| Crystal | Space group | System | Theory | Remark | Result | experimental value |
|---|---|---|---|---|---|---|
| C4H6O2 | P21/c | at 3 GPa | HSE06+D3 | - | average volume per atom 7.4 Å^3/atom | C4H6O2 (P21/c) at ambient pressure: volume = 8.96 Å³/atom (180 K, diffraction) |
| orthorhombic CrRu$_5$ | Cmmm | - | PBEsol+DMFT | - | maximum long-time d-shell magnetic moment in the paramagnetic phase 0.559 μ_B; largest instantaneous d-shell magnetic moment 2.139 μ_B; quasiparticle mass enhancement 1/Z 1.304 | - |
| tetragonal Ag$_4$Ge | P4/nbm | - | rMS-RPBEl | - | calculated band gap 0.00 eV | Ag4Ge (phase not stated): band gap = 0 eV (a metal, no gap) |
| monoclinic Pt$_3$Se$_8$Sn | C2/m | - | HSE06 | - | calculated E$_g$ (direct) 1.014 eV | - |
| cubic LiOsSnV | F-43m | - | r²SCAN | - | C$_{44}$ 68.83 GPa; Poisson's ratio ν$_H$ in the Hill approximation 0.345; longitudinal sound speed in the polycrystalline material 4.947 km s⁻¹; v$_t$ (polycrystal) 2.406 km s⁻¹; elastic-constant Debye temperature T$_D$ 327.8 K | - |
| monoclinic N$_5$Pb$_2$W$_2$ | C2/m | - | PBEsol | - | mass density 9.614 g cm⁻³; mean nearest-neighbor separation 2.018 angstrom; unit-cell edge length a 12.04 angstrom; b 3.713 angstrom; unit-cell parameter c 6.593 angstrom; conventional unit cell angle β 92.73 ° | - |
| tetragonal AlPo$_2$Tl | I4/mcm | - | HSE06 | - | calculated band gap 0.70 eV | - |
| monoclinic C$_5$H$_5$I$_3$GaN | P2$_1$/c | - | HSE06+D3(BJ) | without LO-TO splitting | highest phonon wavenumber at q = 0 (without LO–TO splitting) 3229 1/cm | - |
| rhombohedral AuCa$_2$IO$_2$ | R-3m | (10-10)-plane biaxial strain: +1.5%, cell clamped out of plane | PET-MAD-S 1.6+D3(BJ) (machine-learned potential) | - | strain-induced change in total energy 3.993 meV atom⁻¹; mean in-plane normal stress in the tension-positive convention 1.951 GPa | - |
| triclinic C$_4$H$_{20}$B$_4$Cl$_2$N$_2$O$_6$ | P-1 | +2.4% uniaxial strain parallel to [010] | HSE06+D3 | - | calculated E$_g$ (direct) 5.445 eV; hole effective mass (harmonic mean over directions) 4.999 m₀ | - |
| MgHg3S4 | R3m | -1% uniaxial strain along [1-100] | HSE06 | - | calculated E$_g$ (direct) 0.953 eV; strain-induced change in total energy 0.416 meV atom⁻¹; σ (uniaxial, tension positive) -0.508 GPa | - |
| orthorhombic C$_2$HCl$_5$ | Pnma | - | r2SCAN+D4 | - | m$_e$* 1.78 m₀ | - |
| monoclinic MgO$_3$Sn$_2$ | C2/m | (001) in-plane biaxial strain of -1% | HSE06+D3 | - | unit-cell edge length a 9.718 angstrom; b 5.333 angstrom; unit-cell parameter c 8.175 angstrom; mass density 5.211 g cm⁻³; mean nearest-neighbor separation 2.057 angstrom; smallest first-neighbour distance of magnesium 2.002 angstrom | - |
| tetragonal ordered Pt$_3$In$_{0.5}$Al$_{0.5}$ | P4/mmm | - | r2SCAN+SOC | - | calculated band gap 0.00 eV | - |
| Sr2S3 | P-1 | - | HSE06 | - | E$_{form}$ -1.70 eV/atom | - |
| cubic Co$_2$GaGe | Fm-3m | ε = +2.25% along [111], all other strain components zero | WC | - | μ$_{orb}$ of the most magnetic element 0.027 μ_B | - |
| orthorhombic Al$_5$Fe$_6$Mn | Cmmm | (001)-plane biaxial strain: -3%, cell clamped out of plane | PBEsol | - | total magnetic moment per atom 0.25 μB per atom | - |
| tetragonal BiLu$_4$S$_4$Sb | P4/mmm | - | HSE06 | - | calculated band gap 0.00 eV | - |
| BiSbTe2O7 | C2/c | - | PBEsol | doubtful | m$_e$* 0.68 m₀ | - |
| tetragonal CoSc$_2$Sn | P4/mmm | - | HISS | doubtful | total magnetic moment per atom 0.26 μB per atom | - |
| tetragonal MnPd$_9$W$_2$ | P4/mmm | - | r²SCAN | - | average volume per atom 14.9 Å^3/atom | - |
| SrFeBi2O6 | R3 | +2% uniaxial strain along [0001] | MS1 | - | total magnetic moment per atom 0.40 μB per atom | - |
| triclinic PbSe$_2$Sn | P-1 | - | LDA | - | hole effective mass (harmonic mean over directions) 0.173 m₀ | - |
| orthorhombic AgNi$_3$ | Pmm2 | - | HSE06 | - | total magnetic moment per atom 0.61 μB per atom | - |